Calculated properties

YNi₂Zn [Pmma, no. 51] | DFT (PBEsol) | volume 15.5 Å^3/atom
C₁₈H₁₀Br₂N₂O₄ [P2₁/c, no. 14], at 1 GPa | HSE06+D3(BJ) | volume 10.7 Å^3/atom; vs expt.: C18H10Br2N2O4 (P21/c) at ambient pressure: volume = 11.17 Å³/atom (298 K, diffraction)
CuAl₂O₄ spinel, -1% uniaxial strain along [111] | r2SCAN meta-GGA (remark: doubtful: the cells may be in different spin or electronic states, so their differences needn't come from the stated change) | D(E) averaged from about 0.4 eV below to about 0.4 eV above EF 0.343 states/eV per atom | spin polarization ratio near the Fermi energy -92.88 % | largest local magnetic moment (spin contribution) 0.698 Bohr magnetons
MgCd3Te4 [I-42m], -0.75% biaxial strain in the (110) plane | r2SCAN meta-GGA | volume 34.6 Å^3/atom
87R-SiC [R3m] | DFT-LDA | calculated bandgap 1.94 eV; vs expt.: SiC (4H, P63mc): band gap = 3.3 eV (indirect)
MoInO₄ [P3̄m1, no. 164] | PET-OMat-S (machine-learned potential) (remark: without LO-TO splitting) | maximum zone-center phonon frequency (no LO-TO splitting) 894 cm-1
Zr₂MnIr₂CuAl₂ [P4̄m2, no. 115] | MACE-MPA-0 (machine-learned potential) | lowest optical-branch frequency at the BZ center (negative for an imaginary mode) 56.26 cm-1
Cu₂MnSnS₄ [Aem2, no. 39] | HSE06 hybrid DFT | largest local magnetic moment (spin contribution) 4.403 Bohr magnetons; vs expt.: Cu2MnSnS4 (I-42m): ordered moment = 4.28 μB (for Mn, at 2 K, by neutron diffraction, on a single crystal)
HfZrTi₂Ni₄Si₄ [Cm, no. 8] | DFT (PBEsol) | D(E) averaged from about 0.4 eV below to about 0.4 eV above EF 0.699 states/eV per atom
CaPt2AlGa [P4/nmm] | DFT (PBEsol) | elastic stiffness coefficient c33 187.7 GPa | elastic stiffness coefficient c44 46.08 GPa | Poisson's ratio from the Hill-averaged bulk and shear moduli 0.350 | speed of sound (longitudinal, polycrystalline) 4.245 km s⁻¹ | transverse elastic wave velocity in the polycrystal 2.042 km s⁻¹ | Debye temperature from elastic constants 259.8 K
Sn₂ZrPbO₆ [P4mm, no. 99], at 5 GPa | WC | calculated bandgap 1.77 eV
InAl₇As₇Sb [Cm, no. 8] | HSE06 hybrid DFT | calculated Eg (direct) 1.904 eV